Computed values

Task: estimate the PBEsol result for orthorhombic Al4As3Sb (space group No. 25) (-1.6% biaxial strain in the (100) plane).
Answer: volume 23.9 Å³/atom

Q: What does PET-OMAD-S (machine-learned potential) give for cubic YMg (space group No. 221) (on the lattice of YZn)?
A: The aggregate compressional wave velocity VP is 5.274 km/s, the vt (polycrystal) is 2.681 km/s and the elastic-constant Debye temperature TD is 320.0 K.

Task: estimate the PBE result for Sn2Ge5Si (space group P3m1) (+2.4% shear strain between [0001] and [11-20]).
Answer: theoretical band gap 0.00 eV

Q: What does PET-OMat-S (machine-learned potential) give for C54 TiSi2 (space group No. 70)?
A: The volume is 14.1 Å³/atom.
In experiments on TiSi2 (Fddd), the volume is 14.14 Å³/atom (diffraction).

Task: estimate the LDA result for InGa3O6 (space group R3).
Answer: theoretical Eg (direct) 2.217 eV
In experiments on In0.5Ga1.5O3 (alloy, monoclinic beta-Ga2O3 type (dominant), C2/m), the band gap is 4.55 eV (film).

Q: What does WC give for LiSrGaP2 (space group I-4m2) (+2% uniaxial strain along [110])?
A: The theoretical Eg (direct) is 0.807 eV.

Task: estimate the PBE result for tetragonal CaPbHf2O6 (space group No. 123) (on the lattice of SrPbHf2O6).
Answer: theoretical Eg (direct) 2.968 eV

Task: estimate the PBE result for trigonal CdZnSe2 (space group No. 156) (on the lattice of CdZnS2).
Answer: theoretical band gap 0.93 eV
Experimentally, unstrained CdZnSe2 (alloy, F-43m) has a band gap of 2.1 eV (experimental value quoted from Adachi's 2009 compilation).

Task: estimate the MACE-MPA-0 (machine-learned potential) result for BaCaMn2O6 (space group P-6m2) (remark: not the ground state).
Answer: volume 13.5 Å³/atom

Task: estimate the PET-MAD-S 1.6 (machine-learned potential) result for hexagonal ZnTe (space group No. 186).
Answer: min. optical phonon freq. at Γ (imag. as negative) 34.40 cm⁻¹

Q: What does RPBE give for tetragonal CuO (space group No. 131) (at 2 GPa)?
A: The volume is 11.5 Å³/atom.
In experiments on CuO (C2/c) at ambient pressure, the volume is 10.13 Å³/atom (diffraction).

Q: What does GW (G₀W₀@PBE) give for zinc blende GaN (-1.2% biaxial strain in the (110) plane)?
A: The theoretical Eg (direct) is 2.981 eV.
Experiment gives unstrained GaN (β, F-43m) a band gap of 3.23 eV (300 K, direct).

Q: What does r2SCAN give for monoclinic Hf3CN2 (space group No. 12) (C2/m order with 50% unlike pairs)?
A: The cell length a is 16.72 Å, the b is 3.220 Å, the cell parameter along the c axis is 5.581 Å, the mass density is 13.49 g/cc, the mean NN distance is 2.259 Å and the angle between the a and c axes of the conventional cell is 109.5 deg.

Task: estimate the PBEsol result for monoclinic Sn2Ge2SeTe3 (space group No. 8) (-1% uniaxial strain along [001]).
Answer: theoretical band gap 0.22 eV

Task: estimate the HSE06 result for rhombohedral Au6CdZrSe6 (space group No. 146) (+0.75% biaxial strain in the (0001) plane) (remark: doubtful: the step to a band edge, which was taken from another method's bands, may not hold here).
Answer: theoretical band gap 1.16 eV

Task: estimate the LDA result for TiSi2-type TiGe2 (-2.25% biaxial strain in the (001) plane, other dimensions held).
Answer: electronic density of states near the Fermi level (within about 0.2 eV) 0.369 states/eV per atom

Q: What does PBE give for Ga2BAs3 (space group Imm2) (-2% biaxial strain in the (010) plane)?
A: The min. optical phonon freq. at Γ (imag. as negative) is 72.53 cm⁻¹.

Task: estimate the GW (G₀W₀@PBE) result for fluorite-type MgF2.
Answer: theoretical Eg (direct) 10.99 eV
When MgF2 (P42/mnm) is measured, the optical gap is 11.8 eV (single crystal).

Q: What does MACE-MPA-0 (machine-learned potential) give for hexagonal CaCdAsI (space group No. 187)?
A: The volume is 34.5 Å³/atom.

Task: estimate the LDA result for trigonal SnSi7C8 (space group No. 156).
Answer: orientationally averaged effective hole mass (harmonic average) 0.625 mₑ

Task: estimate the PBE result for tetragonal Pb2ScNbO6 (space group No. 123).
Answer: volume 13.9 Å³/atom

Q: What does PBEsol give for Sr2TiSnO6 (space group P4/mmm) (+2.25% shear strain between [001] and [100])?
A: The mean NN distance is 2.127 Å, the shortest Sn–neighbor distance in the first coordination shell is 1.995 Å and the longest center-to-vertex distance in the Sn coordination polyhedron is 2.034 Å.

Task: estimate the PBEsol result for cubic Mg4TiSnO8 (space group No. 216).
Answer: B0 156 GPa

Q: What does PBE0@PBE give for elpasolite Cs2AgInCl6 (+3% biaxial strain in the (001) plane)?
A: The theoretical band gap is 2.91 eV.